First-principles data

HSE06 run on Na2PdS2 in Cmc21 finished: computed direct band gap = 2.600 eV
PET-OMat-S (machine-learned potential) run on RuCuC5N6O in I4mm finished: lowest Γ-point phonon frequency excluding acoustic modes (imaginary reported as negative) = 38.17 1/cm
MACE-MPA-0 (machine-learned potential) run on Hf2Mn3Fe in R-3m finished: E_f = -0.31 eV/atom
HSE06 run on CaGeTe2 in Fd-3m finished: computed direct band gap = 2.325 eV, median energy of optical transitions = 3.765 eV
SevenNet-l3i5 (machine-learned potential) run on Na2CdSiSe3Te in Cm, at 0.5 GPa finished: GH = 7.87 GPa, isotropic Young's modulus in the Voigt–Reuss–Hill (VRH) scheme = 21.30 GPa, Poisson's ratio (Voigt–Reuss–Hill average) = 0.354, longitudinal acoustic velocity (polycrystalline average) = 2.930 km/s, polycrystalline shear wave velocity = 1.394 km/s, elastic Debye temperature θD = 153.3 K
rVV10 run on C16H10CdN4O2 in P-1 finished: bulk elastic modulus = 19 GPa
r2SCAN-L run on NbSnS2Se2 in C2/m, +1.5% shear strain between [010] and [001] finished: density of states within about 0.2 eV of the Fermi energy = 0.441 states/eV per atom
OFR2 run on Y3C in R-3m finished: density of states within about 0.2 eV of the Fermi energy = 1.130 states/eV per atom, mean carrier speed at the Fermi energy = 1.777 10⁵ m/s
r2SCAN run on CeY3Rh4P4 in C2, -1% biaxial strain in the (001) plane finished: elastic strain energy = 2.611 meV/atom, average in-plane normal stress (+ tensile, − compressive) = -2.206 GPa
HSE06 run on Be3Zn4S5Se2 in R3m finished: computed E_gap = 3.87 eV
PET-OMat-S (machine-learned potential) run on alpha-PbO2, at 4 GPa finished: volume per atom = 13.9 Å³ per atom [expt.: PbO2 (Pbcn) at ambient pressure: volume 13.49 Å³/atom (diffraction)]
PBEsol run on Ta2Re in I4/mmm, on the lattice of Ta2Cr finished: elastic Debye temperature θD = 376.6 K
MACE-MPA-0 (machine-learned potential) run on ordered Mg0.5Zn0.5SnP2O8 in C2/m, +3% biaxial strain in the (001) plane, other dimensions held finished: elastic strain energy = 17.20 meV/atom, average in-plane normal stress (+ tensile, − compressive) = 7.061 GPa
OFR2 run on Mn3AuN in P-4m2 finished: density of states within about 0.4 eV of the Fermi energy = 0.625 states/eV per atom, largest single-site spin moment (m_max) = 3.562 Bohr magnetons
rev-vdW-DF2 run on Zr2BP in Cmcm finished: density of states within about 0.2 eV of the Fermi energy = 0.361 states/eV per atom
MACE-MPA-0+D3(BJ) (machine-learned potential) run on CdHgZn4S6 in P3m1 finished: E_f = -0.70 eV/atom